compound, space group, case, theory, remark, result, lab value
In2Te4Zn, P-42m, -, PBEsol, -, cell volume per atom 32.9 Å3/atom, -
I2Sn, P3m1, -, r²SCAN+rVV10, -, cell volume per atom 40.7 Å3/atom, -
AlCrNiTi, F-43m, uniaxially strained by -1.2% along [001], PBEsol+DMFT, -, maximum dynamically screened moment of a d shell in the paramagnetic state 2.304 μB; max. instantaneous d moment 2.846 μB, -
CaO6SnY2, R3, (10-10) plane strained biaxially by +1.5%, LDA, -, cell volume per atom 13.7 Å3/atom, -
OsY3Zn2, P4/mmm, -, r²SCAN, -, cell volume per atom 21.7 Å3/atom, -
Cd4S2SeTe, Amm2, -, r²SCAN+SOC, -, electron effective mass m* 0.11 mₑ, -
BaNiO8Si2Sr2, P-3m1, -, CAM-B3LYP, -, total magnetic moment per atom 0.14 μB per atom, -
CTiV, P-3m1, 4 + 4 superlattice, TM, doubtful: the cell isn't fully relaxed, cell volume per atom 11.8 Å3/atom, -
AuSc, P4/nmm, -, r²SCAN, -, cell volume per atom 20.4 Å3/atom, AuSc (Pm-3m): volume 19.14 Å³/atom (diffraction)
BrI3La4Pt4, Cm, -, r²SCAN+D3(BJ), -, average distance between I and its 3 nearest neighbours 3.322 Å; average distance between Br and its 3 nearest neighbours 3.129 Å, -
At2Cs2K2O, I4/mmm, -, LDA, doubtful: it includes the strain energy of another functional's geometry, E_f -1.44 eV atom⁻¹, -
CaO4Te, P2/c, -, r²SCAN, -, directionally averaged hole effective mass (harmonic mean) 3.049 mₑ, -
Ca2GeO8SiSr2, C2, -, r²SCAN+D3(BJ), -, cell volume per atom 14.2 Å3/atom, -
B2BaMgO5, C2, (100) plane strained biaxially by +1%, PBEsol, -, cell volume per atom 13.1 Å3/atom, -
AgMnO2, P2/c, -, GAM, -, total magnetic moment per atom 0.00 μB per atom, -
AlAsGa4P4, I-4m2, -, HSE06, without LO-TO splitting, highest optical phonon frequency at Γ 460 cm⁻¹, -